DFT results

lead thiosilicate (Pb2SiS4) (Ama2); r²SCAN; energy of formation: -0.76 eV/atom
TiNbMo3Al (Amm2); HSE06; density of states within about 0.2 eV of the Fermi level: 0.664 states/eV per atom
Y3RuAl3Sn2 (P-62m); PBEsol; volume: 21.3 Å³/atom
MnRh (Pm-3m); HSE06; volume: 14.7 Å³/atom; vs lab value: volume = 14.10 Å³/atom (diffraction)
TiCuZnIn (Pmmm); r²SCAN; density: 7.613 g/cm³; mean distance to the nearest neighbour: 2.794 Å; lattice constant a: 3.903 Å; lattice constant b: 3.999 Å; lattice constant c: 4.075 Å; mean distance from the In site to its 12 nearest neighbours: 2.823 Å
Cd2GeS4 (I-4), with the lattice vectors of Cd2GeSe4; PBEsol; lowest optical phonon at the zone centre (negative if imaginary): 63.15 cm⁻¹
TaNb6Ag (Pm-3); BEEF-vdW; volume: 18.4 Å³/atom
mercury(I) nitrite (HgNO2) (P21/c), at p = 1.5 GPa; HSE06+D3(BJ) (remark: doubtful: it relaxed to a cell whose proportions differ from the given one's by over 8%); calculated band gap: 3.30 eV
Cs2Al2As2S (C2/m), at p = 2 GPa; WC; calculated smallest direct gap: 1.727 eV
TaPt2S3Te3 (Cm); r2SCAN+D3(BJ); mean distance from Te to its 3 nearest neighbours: 2.742 Å
Pt3AuAl8 (Pm-3m); rMS-RPBEl (remark: doubtful); energy of mixing from AuAl2 and PtAl2 in the Fm-3m structure: -3.123 meV/atom
NaMg2InSeS3 (Cm); HSE06; energy of formation: -1.24 eV/atom
NiAu5 (Cmmm); PBEsol; lowest optical phonon at the zone centre (negative if imaginary): 72.85 cm⁻¹
Rb2AuCuSe2 (C2/m), -1% uniaxial strain along [100]; PBEsol; static permittivity: 8.6
VCo3Al2 (P4/mmm), +2.4% uniaxial deformation along [001]; PBEsol (remark: without LO-TO splitting); top optical phonon: 368 cm-1
Ag2Au2SnPbO4 (C2), +1% biaxial strain parallel to (001); r²SCAN; volume: 17.6 Å³/atom
cobalt distannide (CoSn2) (Fm-3m); HSE06; calculated band gap: 0.00 eV
Ba2Cd2Au4LiZn (C222); HSE06; energy of formation: -0.52 eV/atom
Sn2CSi5 (P-42m); HISS; lowest optical phonon at the zone centre (negative if imaginary): 97.95 cm⁻¹
As4S3O (P1); r2SCAN+D3(BJ) (remark: doubtful: the cell and its end members may not have kept one structure); energy of mixing from AsS and AsO in the C2/m structure: 19.49 meV/atom
PdNi2AgSn2 (Cmmm), +0.8% biaxial strain parallel to (100); HSE12s; density of states within about 0.2 eV of the Fermi level: 0.351 states/eV per atom; energy relative to the unstrained cell: 1.219 meV/atom; mean in-plane stress, positive in tension: 0.942 GPa
K2TeBr4I2 (I4/m), -3% biaxial strain parallel to (001); PBEsol; calculated smallest direct gap: 2.083 eV
CuMn2InS4 (I-42m); r²SCAN; net moment: 0.00 μB/atom
InGa3Sb4 (I-42m); r²SCAN; highest zone-centre vibration of the computed cell: 218.9 cm⁻¹
Nb2Ag (I4/mcm); AM05; calculated band gap: 0.00 eV
CaHfF6 (Fm-3m); LDA; energy of formation: -4.05 eV/atom
CsRbHOCl (P1); PBEsol; lattice constant a: 4.427 Å; lattice constant b: 4.435 Å; lattice constant c: 6.874 Å; density: 3.421 g/cm³; mean distance to the nearest neighbour: 2.064 Å
MgCd2SeTe2 (Imm2); PBEsol (remark: doubtful); static permittivity: 10.2
Hf3Zr2S6Se4 (P3m1); PET-OMat-S+D3(BJ) (machine-learned potential); shear modulus (Hill average): 28.20 GPa; Young's modulus (Hill average): 68.84 GPa; elastic constant C11: 127.6 GPa; elastic constant C12: 28.25 GPa; elastic constant C13: 11.86 GPa; elastic constant C33: 51.16 GPa
titanium(III) nitride (TiN) (P63/mmc); TPSS; energy of formation: -1.65 eV/atom; vs lab value: TiN (face-centred cubic, Fm-3m): formation enthalpy = -80.5 kcal/mol
Mg2SnTe3 (Immm); r²SCAN (remark: doubtful); hole mass (harmonic mean over directions): 0.210 m_e
Pt3CuAl2 (P3m1), +3.6% biaxial strain in the (0001) plane, other dimensions held; rMS-RPBEl; density of states within about 0.2 eV of the Fermi level: 0.514 states/eV per atom; energy relative to the unstrained cell: 37.90 meV/atom; mean in-plane stress, positive in tension: 10.78 GPa